DFT results

formula, symmetry, case, method, remark, result, measured
VFe2Al, Fm-3m, -, PBEsol, -, electronic density of states near the Fermi level (within about 0.4 eV) 0.310 states/eV per atom, -
NbWRe2P4, Pmm2, 1 + 1 superlattice, PET-OMAD-S (machine-learned potential), -, incompressibility 223 GPa, -
Y6AlGaC2, Fm-3m, 1 + 1 superlattice, LDA, -, mean atomic volume 21.8 A^3/atom, -
NbWS4, P-6m2, -, GFN1-xTB (tight binding), -, mean atomic volume 16.8 A^3/atom, -
ZrS2 (zirconium disulfide), -, "2D form, two layers, parallel, S over a deeper S", HSEsol, -, calculated lowest direct band-gap energy E_dir 2.492 eV, -
Sc2InN3, Immm, -, PET-OMat-S (machine-learned potential), -, mean atomic volume 12.0 A^3/atom, -
Ge4S4Se3Te, P3m1, -, r2SCAN+rVV10, -, electronic density of states near the Fermi level (within about 0.4 eV) 0.255 states/eV per atom, -
MoGeSi, I4mm, -, SevenNet-l3i5 (machine-learned potential), -, C44 100.3 GPa; largest normal-mode wavenumber at the simulation cell's Brillouin-zone center 402.4 cm⁻¹, -
LaYBr3Cl3, P-6, 1 + 1 superlattice, PBEsol, -, mean atomic volume 26.3 A^3/atom, -
AlAg, P4/nmm, 2 + 2 superlattice, PBEsol+SOC, -, electronic density of states near the Fermi level (within about 0.4 eV) 0.364 states/eV per atom, -
ordered InP0.5Sb0.25As0.25, Pmm2, 2 + 2 superlattice, PBEsol, -, mean atomic volume 28.3 A^3/atom, -
Sb2Se3, -, "sheet, two layers, turned 180°, Se over Se", PBE0@PBE, -, EA 4.43 eV, -
ordered Sn0.25Ge0.75Se, Cm, -, PBEsol, -, calculated density 5.899 g/cm3; mean distance to the closest neighbouring atom 2.695 Å; a 7.036 Å; lattice parameter b 3.983 Å; c-axis length 13.35 Å; angle between the a and c axes of the conventional cell 100.8 degrees, -
half-Heusler ZrPdSn, -, -, PET-OMat-S (machine-learned potential), -, formation energy -0.79 eV atom⁻¹, -
B4N2AsP, R3m, 1 + 1 superlattice, PET-OMat-S (machine-learned potential), -, formation energy -0.08 eV atom⁻¹, -
TiAu, P-6m2, 1 + 1 superlattice, MACE-MPA-0 (machine-learned potential), -, mean atomic volume 17.3 A^3/atom, TiAu (Pm-3m): volume = 17.23 Å³/atom (diffraction)
Sn2Ge2SSe3, Pm, 2 + 2 superlattice, rev-vdW-DF2, -, calculated density 5.444 g/cm3; mean distance to the closest neighbouring atom 2.618 Å; a 4.458 Å; lattice parameter b 3.981 Å; c-axis length 11.20 Å; angle between the a and c axes of the conventional cell 90.20 degrees, -
ordered Mg0.5Cd0.5Te, P-4m2, -, PBEsol, -, mean atomic volume 33.8 A^3/atom, -
NaAgIn2Se4, I-4, 1 + 1 superlattice, r2SCAN, -, orientationally averaged effective hole mass (harmonic average) 0.412 mₑ, -
TaW3, R-3m, -, revTPSS, -, electronic density of states near the Fermi level (within about 0.4 eV) 0.398 states/eV per atom, -
Lu2PBi, R-3m, -, revPBE, -, electronic density of states near the Fermi level (within about 0.4 eV) 0.323 states/eV per atom, -
zinc-blende GaAs, F-43m, -, PBE, -, mean atomic volume 23.7 A^3/atom, volume = 22.59 Å³/atom (diffraction)
VS2, -, sheet, LDA, -, maximum local spin moment 0.001 Bohr magnetons, -
VSSe, -, "2D form, two layers, turned 180°, Se over V", LDA, doubtful, vacuum work function 5.74 eV, -
PbFCl-type BaFI, -, -, PBE, doubtful, c-axis length 8.479 Å, c = 7.977 Å (PbFCl type)
MoS2 (molybdenum disulfide), -, 2D form, LDA, -, EA 4.37 eV, -
ordered Na0.5Li0.5AsSe2, Cm, 2 + 2 superlattice, PBEsol, -, orientationally averaged effective hole mass (harmonic average) 0.631 mₑ, -
ordered GaSb0.5As0.5, P-4m2, 2 + 2 superlattice, PBE, "doubtful: the k-mesh, or the interpolation on it, may be too coarse", Voigt–Reuss–Hill shear modulus 29.57 GPa; Hill Young's modulus EH 74.49 GPa; ν_VRH 0.259; empirically estimated Vickers hardness 4.466 GPa; longitudinal wave velocity of the polycrystalline aggregate 4.181 km s⁻¹; transverse elastic wave velocity in the polycrystal 2.383 km s⁻¹, -
Sb (antimony), P6/mmm, -, PW91, -, electronic density of states near the Fermi level (within about 0.4 eV) 0.561 states/eV per atom, -
Zn3Cd3S2Se2Te2, Pm, 1 + 1 superlattice, PBE, -, orientationally averaged effective hole mass (harmonic average) 0.264 mₑ, -
NbS2, -, sheet, LDA, doubtful: it includes the strain energy of another functional's geometry, formation energy -1.14 eV atom⁻¹, -
CoI2, -, sheet, rev-vdW-DF2, -, formation energy -0.25 eV atom⁻¹, -